Calculated properties

| Compound | Space group | System | expt. | Theory | Remark | Calculated energy gap [eV] |
|---|---|---|---|---|---|---|
| Mg2Al2Se5 | P-3m1 | - | - | DD-RSH-CAM with spin-orbit coupling | - | 2.57 |
| chalcopyrite ZnSnP2 | I-42d | - | band gap 1.66 eV (298 K, direct) | an optimally tuned hybrid with spin-orbit coupling | - | 1.62 |
| CrZr15O32 | P1 | - | - | HSE06 | - | 3.00 |
| MgZrO3 | R3c | - | - | r2SCAN+rVV10 | - | 5.31 |
| ZrNiSb | F-43m | - | - | r2SCAN | - | 0.00 |
| ordered Mg0.6Zn0.4Te | I-4m2 | - | - | HSE06 | - | 2.73 |
| RhZn8Si7Sb16 | I-4 | - | - | PBEsol | - | 0.00 |
| CaTa3NbO11 | P6_322 | - | - | HSE06 | - | 4.74 |
| HfSnO3 | R-3 | - | - | HSE06 | - | 3.03 |
| Mg2TaN3 | Cmc2_1 | - | - | HSE06 | - | 4.15 |
| CaAl2O4-II | - | start: r²SCAN | - | GW (G₀W₀@r2SCAN) | - | 7.62 |
| AgCdGaTe3 | C222_1 | - | - | HSE06 | - | 1.28 |
| RbCO2N4 | C2/c | - | - | HSE06 | - | 2.38 |
| Mg5Pd2 | P6_3/mmc | - | - | r2SCAN | - | 0.00 |
| ZrSe2S | P2_1/m | - | - | HSE06 | - | 1.01 |
| La6WO12 | R-3 | - | - | HSE06 | - | 4.72 |
| Sb3S2 | C2/m | - | - | HSE06 | - | 0.73 |
| HfZrSeS5 | Pm | - | - | HSE06 | - | 1.81 |
| clinoenstatite-type MgGeO3 | - | - | MgGeO3 (Pbca): optical gap 5.68 eV (polycrystal, 295 K, diffuse reflectance) | HSE06 | - | 4.61 |
| Ni2Rh | Immm | - | - | r2SCAN | - | 0.00 |
| AlGeSe | R-3m | - | - | HSE06 | - | 1.36 |
| Ca5Ta4O15 | P-3c1 | - | - | HSE06 | - | 5.26 |
| Mg7CdZn8Si16As32 | I-4 | - | - | r2SCANh | - | 1.93 |
| Ba3GeCl2 | Immm | - | - | r2SCANh | - | 0.29 |
| Ba2SeO5 | Pnma | - | - | HSE06 | - | 4.63 |
| zincblende InP | - | - | band gap 1.35 eV (cubic (-43m)) | HSE06 | - | 1.35 |
| K2Dy4Cu4S9 | C2/m | - | - | HSE06 | 4f levels left out | 1.78 |
| V2MoO8 | Cmm2 | - | - | r2SCAN+rVV10 | - | 1.16 |
| Sr3Al2O6 | I4/mmm | - | Sr3Al2O6 (Pa-3): band gap 6.3 eV | G0W0 with spin-orbit coupling | - | 4.58 |
| Ba24Sr11ScO36 | Pmm2 | - | - | r2SCAN0 | - | 0.00 |
| half-Heusler TiRhSb | - | - | - | r2SCAN | - | 0.94 |
| In32PoSe32S15 | Imm2 | - | - | HSEsol | - | 2.09 |